First-principles data

Al5P3N2 [R3m]; MACE-MPA-0 (machine-learned potential); volume per atom 16.4 A^3/atom
W2SO9 [Cmmm]; PET-OMat-S (machine-learned potential); volume per atom 13.7 A^3/atom
CsPbBr2Cl [P4/mmm], +1.6% isotropic strain within the (100) plane; DFT-PBEsol; volume per atom 40.0 A^3/atom
LiSbTe2 [P-3m1], under uniaxial strain of -2% in the [0001] direction; vdW-DF-cx; volume per atom 27.9 A^3/atom
NaLaSn2O6 [Imm2], 12 GPa; DFT-PBE; volume per atom 12.4 A^3/atom
demicheleite-(I) (BiSI); DFT (LDA); volume per atom 28.4 A^3/atom; vs expt.: volume = 29.62 Å³/atom (diffraction)
ZrNbO4 [P21/m]; DFT-PBEsol; volume per atom 10.7 A^3/atom
CuSbSe2 [R3m]; MACE-MPA-0 (machine-learned potential); volume per atom 26.8 A^3/atom
MgGa2GeN4 [Pmm2], -2% isotropic strain within the (001) plane; DFT-PBEsol; volume per atom 11.4 A^3/atom
MgSiO2I2 [Pmm2]; DFT (LDA); volume per atom 18.4 A^3/atom
beta-BiI [C2/m], +3.6% biaxial strain in the (100) plane; PBE+D3(BJ); volume per atom 41.1 A^3/atom; vs expt.: unstrained BiI (C2/m): volume = 39.78 Å³/atom (diffraction)
HfWSe5 [I4mm], 2 GPa; DFT-PBE; volume per atom 38.6 A^3/atom
Ba2LaSbO6 [C2/m]; WC; volume per atom 16.2 A^3/atom
Hg3Zn [Fm-3m]; PBE+D4; volume per atom 22.8 A^3/atom
Ti2Si3C5 [P3m1], under uniaxial strain of +1.6% in the [1-100] direction; DFT-PBE; volume per atom 11.7 A^3/atom
AuZn3 [R-3m]; DFT-PBE; volume per atom 15.9 A^3/atom; vs expt.: AuZn3 (Pm-3n): volume = 15.43 Å³/atom (diffraction)
PdAu [R-3m], -1% isotropic strain within the (10-10) plane; EAM (force field); volume per atom 15.7 A^3/atom
SnZnS2 [P4mm], 2 GPa; rVV10; volume per atom 22.7 A^3/atom
λ-MnO2; DFT-PBE; volume per atom 11.2 A^3/atom; vs expt.: MnO2 (P42/mnm): volume = 9.24 Å³/atom (diffraction)
RuNiSi4 [R-3m]; DFT-PBE; volume per atom 14.3 A^3/atom
CaZn3O4 [Amm2], -1% isotropic strain within the (010) plane; DFT-PBEsol; volume per atom 13.5 A^3/atom
rock-salt SnSb [Fm-3m], +1.6% isotropic strain within the (001) plane; PBE+D3(BJ); volume per atom 29.7 A^3/atom; vs expt.: unstrained SnSb (Fm-3m): volume = 28.79 Å³/atom (diffraction)
ordered Sn0.3Ge0.3Si0.4 [Imm2], under uniaxial strain of +1.5% in the [010] direction; GFN1-xTB (tight binding); volume per atom 25.7 A^3/atom
ordered LiTa0.5Nb0.5O3 [R3], +3.6% isotropic strain within the (0001) plane; DFT-PBE; volume per atom 11.4 A^3/atom
HfZrS3O [Pm]; DFT-PBE; volume per atom 19.8 A^3/atom
corundum-type V2O3 [R-3c], -1% uniaxial strain along [1-100]; DFT-PBE; volume per atom 9.8 A^3/atom; vs expt.: unstrained V2O3 (R-3c): volume = 9.88 Å³/atom (diffraction)
YGa2 [P6/mmm]; DFT-PBEsol; volume per atom 20.2 A^3/atom; vs expt.: volume = 21.05 Å³/atom (diffraction)
ScAlO3 [R3c]; DFT-r2SCAN; volume per atom 9.8 A^3/atom; vs expt.: ScAlO3 (Pnma): volume = 9.30 Å³/atom (283 K, diffraction)
HfTiN2 [C2/m], +2.4% biaxial strain in the (001) plane; DFT-PBE; volume per atom 11.1 A^3/atom
ordered W0.25Mo0.75O3 [Pm], under uniaxial strain of -1.2% in the [100] direction; rev-vdW-DF2; volume per atom 12.7 A^3/atom
NbRu3O8 [Cmmm], 4 GPa; DFT-PBE; volume per atom 10.8 A^3/atom
Pb3HgSnS5 [I4mm], 4 GPa; DFT-PBEsol; volume per atom 23.0 A^3/atom